{"compound": "TiMo", "space_group": "No. 221", "method": "PBEsol", "formation enthalpy [eV per atom]": -0.05}
{"compound": "CaPt5", "space_group": "P6/mmm", "method": "WC", "formation enthalpy [eV per atom]": -0.50}
{"compound": "AlGa₃P₄", "space_group": "No. 215", "method": "revPBE+D3", "remark": "doubtful: it includes the strain energy of another functional's geometry", "formation enthalpy [eV per atom]": -0.50}
{"compound": "TaNbC₂", "space_group": "No. 187", "method": "PET-OMAD-S (machine-learned potential)", "formation enthalpy [eV per atom]": -0.26}
{"compound": "TiTaMo₂", "space_group": "No. 225", "method": "PBE", "remark": "doubtful: it includes the strain energy of another functional's geometry", "formation enthalpy [eV per atom]": -0.13}
{"compound": "Sr₂PI", "space_group": "No. 166", "method": "LDA", "formation enthalpy [eV per atom]": -1.62}
{"compound": "ScInAl₂N₄", "space_group": "No. 99", "method": "PBE", "remark": "doubtful: it includes the strain energy of another functional's geometry", "formation enthalpy [eV per atom]": -0.86}
{"compound": "PtCuAl₄", "space_group": "No. 97", "method": "RPBE", "remark": "doubtful: it includes the strain energy of another functional's geometry", "formation enthalpy [eV per atom]": -0.42}
{"compound": "Ta₂TiC₃", "space_group": "No. 164", "method": "r2SCAN", "formation enthalpy [eV per atom]": -0.88}
{"compound": "ZrHfC", "space_group": "R3m", "method": "LDA", "formation enthalpy [eV per atom]": -0.73}
{"compound": "RuRh", "space_group": "No. 164", "method": "PBEsol", "formation enthalpy [eV per atom]": -0.01}
{"compound": "Hg₂ZnTe₃", "space_group": "No. 156", "method": "r2SCAN", "formation enthalpy [eV per atom]": -0.30}
{"compound": "NiCu₂Pt", "space_group": "No. 216", "method": "MACE-MPA-0 (machine-learned potential)", "formation enthalpy [eV per atom]": -0.02}
{"compound": "YLu3Ni4Sb4", "space_group": "P-43m", "method": "LDA", "formation enthalpy [eV per atom]": -0.96}
{"compound": "γ-titanium aluminide", "space_group": "No. 123", "measured": "formation enthalpy -72.7 kJ/mol", "method": "PET-OMat-S (machine-learned potential)", "formation enthalpy [eV per atom]": -0.41}
{"compound": "TiTaZrAl₅", "space_group": "No. 123", "method": "PET-OMAD-S (machine-learned potential)", "formation enthalpy [eV per atom]": -0.35}
{"compound": "TaSbS₂", "space_group": "No. 187", "method": "PBEsol", "formation enthalpy [eV per atom]": -0.84}
{"compound": "Co3NiAl4", "space_group": "Im-3m", "method": "PBEsol", "formation enthalpy [eV per atom]": -0.63}
{"compound": "CaCuP", "space_group": "No. 194", "method": "LDA", "formation enthalpy [eV per atom]": -0.94}
{"compound": "NbTaCo6", "space_group": "P-6m2", "method": "PBEsol", "formation enthalpy [eV per atom]": -0.25}
{"compound": "Au₂PdSn", "space_group": "No. 187", "method": "PBEsol", "formation enthalpy [eV per atom]": -0.01}
{"compound": "Al₃P₂Sb", "space_group": "No. 44", "method": "LDA", "remark": "doubtful: it includes the strain energy of another functional's geometry", "formation enthalpy [eV per atom]": -0.41}
{"compound": "antiperovskite Ca₃PbO", "space_group": "No. 221", "method": "PBE", "formation enthalpy [eV per atom]": -1.55}
{"compound": "TiTa2VC4", "space_group": "P4/mmm", "method": "MACE-MPA-0 (machine-learned potential)", "formation enthalpy [eV per atom]": -0.71}